First-principles data

NbS2 in Cm
functional: r²SCAN+D3(BJ)
volume: 19.4 Å³/atom

orthorhombic SnTiPbBaO₆ in Pmmm
functional: PBEsol+U
volume: 13.2 Å³/atom

hexagonal Ce₂Li₃C₄O₁₂F in P6₃/mmc
functional: SevenNet-0 (machine-learned potential)
volume: 11.3 Å³/atom

monoclinic Zn₄Ni₂ScY₅ in C2/m
functional: r2SCAN
volume: 20.7 Å³/atom

KZrF5 in Immm
functional: HSE06
volume: 20.6 Å³/atom
experimental value: KZrF5 (P-1): volume = 13.64 Å³/atom (293 K, diffraction)

monoclinic In₃Sc₂YTe₆ in C2/m
functional: LDA
volume: 29.2 Å³/atom

Ca3Cu4Ga4 in I-43m
functional: r²SCAN+D4
volume: 18.7 Å³/atom

orthorhombic Zn₃Zr₂ in Fdd2
functional: r²SCAN+rVV10
volume: 17.5 Å³/atom

Ti4WN5 in Fmmm
functional: r2SCAN
volume: 9.7 Å³/atom

ScSbSe3 in P21/m
functional: r²SCAN+D3(BJ)
volume: 26.2 Å³/atom

V4Mn3Mo in Im-3m
functional: PET-OMat-S (machine-learned potential)
volume: 12.6 Å³/atom

ScTiPd2 in P4/mmm
functional: r2SCAN
volume: 16.9 Å³/atom